Simulation summary

Ba2Pb4HfO8 (space group I4/mmm, No. 139)
functional: N12-SX
calculated band gap E_g: 1.9 eV

C2H2N2S2 (space group Pbca, No. 61), at 4.5 GPa
functional: r2SCAN+D3(BJ)-ATM
remark: doubtful: the cells may differ in a second way, such as a distortion that only some of them made, so their differences needn't come from the stated change
calculated band gap E_g: 2.9 eV

PdTe5 (space group Cmmm, No. 65)
functional: HSE
calculated band gap E_g: 0.0 eV

SrMgPd2Cd (space group I-4m2, No. 119)
functional: LDA (VWN)
calculated band gap E_g: 0.0 eV

C14H14N4O4 (space group P-1), +4.5% biaxial strain in the (100) plane, other dimensions held
functional: HSE06+D3
calculated band gap E_g: 3.2 eV

Nb6MoRu (space group Cmmm, No. 65)
functional: MS-PBEl
calculated band gap E_g: 0.0 eV

In2Te3 (space group Cmc2_1, No. 36), +0.5% isotropic strain within the (001) plane
functional: r2SCAN+D3(BJ)
calculated band gap E_g: 0.5 eV
observed: unstrained In2Te3 (F-43m): band gap = 1.04 eV (298 K, indirect)

YSH (space group P-6m2)
functional: DD-r2SCANH
calculated band gap E_g: 2.7 eV

MgCdHgS3 (space group C222_1, No. 20)
functional: HSE
calculated band gap E_g: 2.1 eV

ZrSi2 (space group P6_422, No. 181)
functional: HSE12s
calculated band gap E_g: 0.0 eV
observed: ZrSi2 (phase not stated): band gap = 0 eV (metallic, no gap)

Ga4Al3P6As (space group R3m, No. 160)
functional: HSE
calculated band gap E_g: 2.1 eV

Hf3TiSe5Te3 (space group P3m1)
functional: HSE06+D3(BJ)
calculated band gap E_g: 0.0 eV

C2H12Ga2N2 (space group P2_1/c, No. 14)
functional: HSE12s
calculated band gap E_g: 6.1 eV

orthorhombic CaZrO3, uniaxial [010] strain of +1.6%
functional: LDA (VWN)
calculated band gap E_g: 4.0 eV

Ag2CoAu9 (space group C2/m)
functional: HSE
calculated band gap E_g: 0.0 eV

MgHgCdSe3 (space group P3m1)
functional: PBE0@PBE
calculated band gap E_g: 1.7 eV

ScBiH2ClI3 (space group P3m1, No. 156)
functional: r2SCANh
calculated band gap E_g: 1.4 eV

FePO4 (space group C2, No. 5)
functional: LC-ωPBE
calculated band gap E_g: 9.8 eV

USnS (space group P4/nmm, No. 129)
functional: HSEsol
calculated band gap E_g: 0.0 eV

Fe3Al (space group Fm-3m, No. 225), uniaxial [110] strain of +1.5%
functional: HSEsol
calculated band gap E_g: 0.0 eV
observed: unstrained Fe3Al (Fm-3m): band gap = 0 eV (metallic, no gap)

Au5Sn (space group R32), +3% biaxial strain in the (0001) plane
functional: HISS+SOC
calculated band gap E_g: 0.0 eV
observed: unstrained Au5Sn (R32): band gap = 0 eV (a metal, no gap)

P (space group Pa-3), at 6 GPa
functional: MS1
calculated band gap E_g: 0.0 eV
observed: P (black phosphorus (orthorhombic), Cmce) at ambient pressure: band gap = 0.33 eV (4.4 K, scanning tunneling spectroscopy)

ZrP2O6H2 (space group P-3m1, No. 164), cell parameters taken from ZrP2O6F2
functional: HSE06+D3(BJ)
calculated band gap E_g: 6.2 eV

spinel CuCr2Te4, ↑↑ spin arrangement
functional: HSE12s
calculated band gap E_g: 0.0 eV